First-principles data

Ba2CaUO6 (010) surface [No. 14], film thickness 12.2 Å by r2SCAN meta-GGA => E_vac − E_CBM 3.27 eV
MgZn2S2Se [Imm2] by r2SCAN meta-GGA => formation energy from the elements -1.14 eV per atom
Na2ZrGe2O7 [P-1], F substituting for O (site 4 of 7), 1 in 14 by DFT (PBEsol) (remark: doubtful: differences from other cells or methods may come from unequal k-meshes, smearings or other settings) => largest local magnetic moment (spin contribution) 0.143 Bohr magnetons
HfFeGe [I4/mmm], (001) surface, 6.6 Å film by SevenNet-0 (machine-learned potential) => surface energy σ 1.26 J m-2
MgO2 [Pa-3] by optB86b-vdW => calculated maximum bandgap in the neighbourhood of the Fermi energy 4.251 eV, calculated gap between the highest occupied and lowest unoccupied levels 4.251 eV; vs measured: MgO2 (Pa-3): optical gap = 4.41 eV (nanostructure, UV-Vis absorption)
TiPd7 [Fm-3m], neutral Ti vacancy, 32-atom cell, Ti-rich by PET-MAD-S 1.6 (machine-learned potential) => formation energy 3.01 eV
BaPdGaGe2 [No. 42] by r2SCAN meta-GGA => a-axis length 6.459 angstrom, b lattice parameter 6.454 angstrom, lattice parameter c 10.49 angstrom, density 6.968 g/cm3, mean nearest-neighbour (NN) spacing 2.731 angstrom, avg. distance from Ga to its 5 NNs 2.712 angstrom
K2InBiBr6 [No. 146], Ti substituting for Bi (TiBi), 1 out of 4 by r²SCAN+rVV10 => cell spin magnetic moment 1 Bohr magnetons, largest local magnetic moment (spin contribution) 0.930 Bohr magnetons
Ti3Re8Al [No. 156] by OFR2 => DOS within ~0.4 eV of EF 0.805 states/eV per atom
Mo2Te3S [No. 8] by r²SCAN+rVV10 => mean atomic volume 24.4 Å³ per atom
Sc3Hf2NbN6 [C2/m], (010) surface, 14.1 Å film by r2SCAN meta-GGA => mean nearest-neighbour (NN) spacing 2.161 angstrom, slab thickness between the outermost nuclei 12.46 angstrom, separation of the closest pair of atoms 2.038 angstrom
NbRu2Al [Fm-3m], Ga substituting for Al, 1 in 8 by PET-OMAD-S (machine-learned potential) => substitution energy 0.54 eV
Fe4Pt5 [No. 139] by r2SCAN meta-GGA => DOS within ~0.2 eV of EF 0.788 states/eV per atom, spin polarization near EF -55.92 %, largest local magnetic moment (spin contribution) 3.343 Bohr magnetons
RuTlOCl4, Te substituting for Cl (TeCl) in a sheet, 1 out of 16 by DFT (PBEsol) => DOS within ~0.4 eV of EF 0.369 states/eV per atom
YbCoIn5 [No. 123] by r2SCAN meta-GGA (remark: doubtful: the average over energy may be far from the value at the Fermi level itself, and can even change the other way) => DOS within ~0.4 eV of EF 1.403 states/eV per atom
LiCaSi2 [Pnma] by SG4 => DOS within ~0.4 eV of EF 0.292 states/eV per atom